First-principles data

Calculations on a sheet of InGa5Te4S2 (Cm) (1 layer) with r²SCAN+D4 (remark: doubtful) yield a CBM depth below vacuum of 3.71 eV.

Calculations on a Sr(La) center (next to 8 Ge and 4 Pt) in La₂PtGe₃ (Pmm2, no. 25) (1 in 8) with HSE03 yield a density of states within about 0.4 eV of the Fermi energy of 0.350 states/eV per atom.

With hybrid DFT (HSE06), we obtain for the (010) InGaAsSb surface (Cm, no. 8) (6.5 Å film) a CBM depth below vacuum of 4.42 eV.

Calculations on the (110) NbNi₂ surface (Cmcm, no. 63) (7.7 Å film) with HSEsol yield an electron work function of 3.61 eV.

With DFT (r2SCAN), we obtain for CaRh₂Ge₂ (I4/mmm, no. 139) a cell volume per atom of 17.9 Å^3/atom.

Calculations on a neutral Ge vacancy (site 1 of 3) in Y2CuNi3Ge4 (P-4m2) (30-atom cell, from the pure elements) with SevenNet-l3i5 (machine-learned potential) yield an E_f of 1.40 eV.

With hybrid DFT (HSE06), we obtain for a Se(O) center (site 1 of 2) in MgY₂HfO₆ (R3, no. 146) (1 in 24) (remark: doubtful: two programs disagree under PBEsol) a substitution energy of 5.26 eV.

Calculations on a Hf(Au)[0] center in HfPdAu₂ (Pmmn, no. 59) (32-atom cell) with DFT (r2SCAN) yield a mean outward displacement of first-shell atoms from the defect site of 0.004 Å and a maximum atomic displacement in the host lattice of 0.176 Å.

Calculations on the (100) U₂Pt₂In surface (P4₂/mnm, no. 136) (11.1 Å film) with DFT-LDA yield a density of states within about 0.2 eV of the Fermi energy of 2.573 states/eV per atom, a spin polarization near the Fermi level of 52.89 % and a maximum spin magnetic moment on a single atom of 2.117 Bohr magnetons.

With DFT (r2SCAN), we obtain for Ag₂Cu₃F₈ (C2/m, no. 12) a cell volume per atom of 13.7 Å^3/atom.

Calculations on a P(As) center (6-fold site) in BaAs₂O₆ (C2/c, no. 15) (1 in 8) with MACE-MPA-0+D3(BJ) (machine-learned potential) yield a substitution energy of -2.09 eV.

Calculations on the (112̄0) LiAuH₂ surface (R3̄m, no. 166) (14.1 Å film) with DFT (r2SCAN) yield a surface energy γ of 0.39 J m-2.

Calculations on Bi substituting for S in Cs2NbSBr5 (I4mm) (1 in 4) with DFT (PBEsol) yield a net spin magnetic moment per cell of 1 Bohr magnetons and a maximum spin magnetic moment on a single atom of 0.213 Bohr magnetons.

With DFT (r2SCAN), we obtain for a V(La)[0] center in LaZn₄ (Cmcm, no. 63) (30-atom cell) a mean outward displacement of first-shell atoms from the defect site of -0.017 Å and a maximum atomic displacement in the host lattice of 0.132 Å.

With hybrid DFT (HSE06), we obtain for a Hf(Ta) center (site 2 of 3) in Ta₂NbW₃ (C2/m, no. 12) (1 in 12) a substitution energy of 1.01 eV.

Calculations on the (10-10) surface of CaIr2RhAl4 (R-3m) (4.9 Å film) with DFT (r2SCAN) yield an average nearest-neighbor distance of 2.508 Å, a slab thickness d between the centres of the outermost atoms of 3.917 Å and a minimum nearest-neighbour distance of 2.326 Å.

Calculations on platinum ditelluride (PtTe₂) (Pnma, no. 62) with DFT (PBEsol) yield a density of states within about 0.4 eV of the Fermi energy of 0.407 states/eV per atom.

With PBEsol+DMFT, we obtain for MnFeSi₂ (P4/mmm, no. 123) a maximum dynamically screened moment of a d shell in the paramagnetic state of 0.332 Bohr magnetons and a maximum instantaneous local moment of a d shell of 1.780 Bohr magnetons.

Calculations on the (010) surface of Nb2Te3 (P21/m) (3.6 Å film) with DFT (PBEsol) yield a surface energy γ of 0.77 J m-2.

Calculations on Sc2PtRh7In6 (Pm) with DFT (PBEsol) yield a formation energy from the elements of -0.64 eV atom⁻¹.

With DFT (PBEsol), we obtain for calcium scandium oxide (CaSc₂O₄) (Cmcm, no. 63) a cell volume per atom of 11.7 Å^3/atom. Experiment gives CaSc2O4 (Pnma) a volume of 12.20 Å³/atom (diffraction).

Calculations on an Ir(Ga)[0] center in Ir₇Ga (Fm3̄m, no. 225) (32-atom cell) with optB88-vdW yield a density of states within about 0.4 eV of the Fermi energy of 0.828 states/eV per atom.

With r²SCAN+D4, we obtain for a Cl(F) center (site 5 of 6) in AuAs₂F₁₂ (P1̄, no. 2) (1 in 24) (remark: doubtful: it includes the strain energy of another functional's geometry) a substitution energy of 1.34 eV.

Calculations on an Ag(Au)[0] center in AuAg₂ (I4/mmm, no. 139) (27-atom cell, Au-rich) with hybrid DFT (HSE06) (remark: doubtful: it includes the strain energy of another functional's geometry) yield an E_f of 0.13 eV.